Calculated properties

Calculations on monoclinic diarsenic tritelluride [#11] with r2SCAN+D4 yield a volume of 30 Å³/atom. Experimentally, As2Te3 (C2/m) has a volume of 28.45 Å³/atom (diffraction).